Simulation summary

* C7Ta6Zr (R-3m), +2% uniaxial strain along [0001]: PET-OMAD-S (machine-learned potential) atomic volume 11.2 A^3/atom
* BaPt5 (P6/mmm), -1.5% biaxial strain in the (0001) plane: DFT (r2SCAN) lattice parameter along the a axis 5.500 Å, length of lattice vector c 4.367 Å, ρ 16.15 g cm⁻³, mean nearest-neighbour distance 2.779 Å, smallest first-neighbour distance of platinum 2.700 Å, longest center-to-vertex distance in the Pt coordination polyhedron 2.750 Å; vs measured: unstrained BaPt5 (CaCu5 type, P6/mmm): a = 5.505, c = 4.342 Å (quenched high-temperature phase), density 16.21 g/cm³ (X-ray density, X-ray powder diffraction)
* O8Si3Sn (Fmm2): MACE-MPA-0 (machine-learned potential) atomic volume 20.2 A^3/atom
* wurtzite AsGa (P6_3mc): GW (G0W0 from PBE) calculated minimum direct energy gap 0.947 eV; vs measured: AsGa (F-43m): band gap 1.42 eV (300 K)
* Al2NbO8Ta (Cm), +0.75% biaxial strain in the (001) plane: WC strain energy E_s 1.621 meV atom⁻¹, direction-averaged in-plane stress σ_ip (positive for tension) 2.824 GPa
* HfSe2 (I-42d): HSE06@PBE calculated energy band gap 2.94 eV; vs measured: HfSe2 (P-3m1): band gap 1.0 eV (295 K, scanning tunnelling spectroscopy)
* GeNiPd (P4/nmm): MACE-MPA-0 (machine-learned potential) E_f -0.46 eV/atom
* BrISr, two-dimensional (2D) nanosheet: DFT-PBEsol (remark: doubtful) ionisation energy 6.69 eV
* MnTe (P6_3/mmc), +3.6% biaxial strain in the (0001) plane: DFT (LDA) mean Fermi speed 2.894 10⁵ m/s, maximum atom-resolved spin moment 4.257 Bohr magnetons, strain energy E_s 14.93 meV atom⁻¹, direction-averaged in-plane stress σ_ip (positive for tension) 2.984 GPa; vs measured: MnTe (P63/mmc): ordered moment 4.62 μB (for Mn, at 2 K, by neutron diffraction, on a single crystal)
* Br3CsSr (P1), at 4 GPa: GW (G0W0 from PBE) calculated minimum direct energy gap 6.661 eV
* CdK4P2 (R-3m): MS2 calculated energy band gap 1.16 eV
* BaZn2As2 (Pnma), -1.5% uniaxial strain along [100]: DFT (LDA) strain energy E_s 1.230 meV atom⁻¹, uniaxial stress (+ tensile, − compressive) -1.088 GPa
* PtS2 (P-3m1), -0.8% uniaxial strain along [1-100]: PET-MAD-S 1.6+D3(BJ) (machine-learned potential) (remark: doubtful: it relaxed to a cell whose proportions differ from the given one's by over 8%; without LO-TO splitting) highest optical phonon frequency at Γ 354 cm^-1; vs measured: PtS2 (P-3m1): highest zone-centre phonon 343 cm⁻¹ (film, Raman)
* Co2Fe2MnNiPdPt (R3m): DFT-PBE magnetic moment per atom 1.74 μ_B/atom
* CrSi2 (Fm-3m): MACE-MPA-0 (machine-learned potential) structural energy difference relative to the P6422 form 468.1 meV atom⁻¹
* antifluorite Ca2Ge, +1.5% biaxial strain in the (001) plane: DFT-PBE strain energy E_s 3.498 meV atom⁻¹, direction-averaged in-plane stress σ_ip (positive for tension) 1.267 GPa
* SZn (P3m1), +1.6% uniaxial strain along [1-100]: Stillinger-Weber (force field) atomic volume 19.8 A^3/atom; vs measured: unstrained SZn (16-layer polytype, P63mc): volume 19.78 Å³/atom (diffraction)
* Te2W, two-dimensional (2D) nanosheet: DFT (r2SCAN) E_vac − E_CBM 3.75 eV
* AlBP2 (C2/m), at 4 GPa: optB88-vdW calculated energy band gap 0.00 eV
* C6Nb2Si3Ta (P3m1): PET-MAD-S 1.6 (machine-learned potential) E_f -0.13 eV/atom
* GeBiSbTe4, sheet: DFT (r2SCAN) (remark: doubtful) E_vac − E_CBM 4.25 eV
* InGa3Sb4 (Amm2), at 1 GPa: DFT-PBE atomic volume 30.9 A^3/atom
* CdZnS2 (P3m1), +1% biaxial strain in the (10-10) plane: Stillinger-Weber (force field) strain energy E_s 1.974 meV atom⁻¹, direction-averaged in-plane stress σ_ip (positive for tension) 1.398 GPa
* TiZn2 (P63/mmc), -0.5% uniaxial strain along [11-20]: TPSS DOS near E_F (about ±0.4 eV) 0.659 states/eV per atom, spin polarisation in the vicinity of the Fermi level -13.28 %, maximum atom-resolved spin moment 0.956 Bohr magnetons
* Co3In2 (R-3m): DFT-PBE E_f 0.10 eV/atom
* WCr3O12 (Pm): rVV10 smallest first-neighbour distance of tungsten 1.718 Å, longest center-to-vertex distance in the W coordination polyhedron 1.911 Å
* CsGaO2 (Fd-3m): DFT (LDA) atomic volume 18.9 A^3/atom
* H6SnZn (R-3m), at 20 GPa: DFT-PBE calculated energy band gap 0.00 eV
* BO4Sb (I4_1/amd): DFT-PBEsol bulk modulus B_0 220 GPa
* Sr2NiWO6 (P4/mcc): SCAN (remark: not the ground state) spin polarisation in the vicinity of the Fermi level 34.65 %, maximum atom-resolved spin moment 1.686 Bohr magnetons; vs measured: Sr2NiWO6 (I4/m): ordered moment 1.9 μB (for Ni, give or take 0.2, at 1.5 K, by neutron diffraction, on a powder)
* AgNi2Sb (R-3m), at 4.5 GPa: PET-OMat-S (machine-learned potential) atomic volume 14.8 A^3/atom
* CSiTi2 (R-3m): PET-MAD-S 1.6 (machine-learned potential) lowest q = 0 optical phonon frequency ν_opt (minus sign if imaginary) 208.9 cm^-1